Simulation summary

Task: estimate the DFT (PBEsol) result for an I-for-Se substitution in MnSe (C2/m, No. 12) (+2% biaxial strain in the (11-20) plane, 1/18 doping).
Answer: lattice constant a 6.596 Å, lattice constant b 3.702 Å, lattice constant c 3.813 Å, mean distance from the doped site to its 6 nearest neighbours 2.937 Å and change in volume per atom 0.204 %

Q: What does DFT (PBE) give for WGeSi (Cmcm)?
A: The lattice constant a is 4.654 Å, the lattice constant b is 8.073 Å, the lattice constant c is 4.647 Å, the density is 10.82 g/cm³, the mean distance to the nearest neighbour is 2.651 Å and the shortest distance between two atoms is 2.651 Å.

Task: estimate the DFT (PBEsol) result for a P-for-C substitution (site 3 of 4) in ordered Sn0.25Ge1.75C (P3m1, No. 156) (x_P = 25%).
Answer: lattice constant a 3.652 Å, lattice constant c 18.26 Å, mean distance from the doped site to its 4 nearest neighbours 2.391 Å and change in volume per atom 11.05 %

Task: estimate the r2SCAN meta-GGA result for Cs3P2Cl9 (P-3m1, No. 164).
Answer: lattice constant a 7.407 Å, lattice constant c 8.879 Å, density 3.069 g/cm³, mean distance to the nearest neighbour 2.610 Å and mean distance from Cl to its nearest neighbour 2.382 Å

Task: estimate the DFT (PBEsol) result for VSiC2 (P3m1).
Answer: lattice constant a 3.105 Å, lattice constant c 10.33 Å, density 3.968 g/cm³, mean distance to the nearest neighbour 1.896 Å and shortest distance between two atoms 1.881 Å

Q: What does DFT (PBE) give for an O-for-N substitution (site 4 of 6) in GaAl5N6 (Cm, No. 8) (x_O = 8.33%)?
A: The lattice constant a is 11.57 Å, the lattice constant b is 3.157 Å, the lattice constant c is 7.478 Å, the mean distance from the doped site to its 4 nearest neighbours is 1.978 Å and the change in volume per atom is 1.642 %.

Q: What does DFT (PBEsol) give for GaB3P4 (P-43m)?
A: The lattice constant a is 4.762 Å, the density is 3.476 g/cm³, the mean distance to the nearest neighbour is 2.041 Å and the mean distance from P to its 4 nearest neighbours is 2.066 Å.

Task: estimate the DFT (PBEsol) result for hexagonal LiI.
Answer: lattice constant a 4.516 Å and lattice constant c 7.292 Å
When LiI (P63mc) is measured, a = 4.514, c = 7.311 Å (film, X-ray diffraction).